According to the RPA on formation and cohesion (on r2SCAN's orbitals), SrHfP2 (space group R-3m) has a RPA cohesive energy of 4.96 eV atom⁻¹ and a formation energy E_f at the RPA level of -1.32 eV atom⁻¹.
At the the RPA on formation and cohesion (on r2SCAN's orbitals) level, diamminemagnesium chloride (space group Imma) shows a RPA cohesive energy of 3.35 eV atom⁻¹ and a formation energy E_f at the RPA level of -0.88 eV atom⁻¹. Measurements on Mg(NH3)2Cl2 (Cmmm) find a formation enthalpy of -895.3 kJ/mol (single crystal).
According to the RPA on formation and cohesion (on r2SCAN's orbitals), orthorhombic tungsten hemicarbide has a RPA cohesive energy of 8.02 eV atom⁻¹ and a formation energy E_f at the RPA level of -0.03 eV atom⁻¹. Measurements on W2C (hexagonal) find a cohesive energy of 8.44 eV per atom (atomization energy from thermochemical data at 298 K) and a formation enthalpy of -26.4 kJ/mol (298 K).
At the the RPA on formation and cohesion (on r2SCAN's orbitals) level, Be5Pd (space group F-43m) shows a RPA cohesive energy of 3.57 eV atom⁻¹ and a formation energy E_f at the RPA level of -0.318 eV atom⁻¹.
According to the RPA on formation and cohesion (on r2SCAN's orbitals), strontium yttrium tantalate (space group I4/m) has a RPA cohesive energy of 6.47 eV atom⁻¹ and a formation energy E_f at the RPA level of -3.46 eV atom⁻¹.
According to the RPA on formation and cohesion (on r2SCAN's orbitals), calcium hydride bromide (space group P4/nmm) has a RPA cohesive energy of 3.21 eV atom⁻¹ and a formation energy E_f at the RPA level of -1.53 eV atom⁻¹.
At the the RPA on formation and cohesion (on r2SCAN's orbitals) level, Cu3Au-type Pt3Ti shows a RPA cohesive energy of 6.21 eV atom⁻¹.
According to the RPA on formation and cohesion (on r2SCAN's orbitals), orthorhombic distrontium silicide (space group Pnma) has a RPA cohesive energy of 2.95 eV atom⁻¹ and a formation energy E_f at the RPA level of -0.44 eV atom⁻¹. In the lab, it shows a formation enthalpy of -119.1 kJ/mol (powder, 298 K, Knudsen effusion mass spectrometry and weight loss).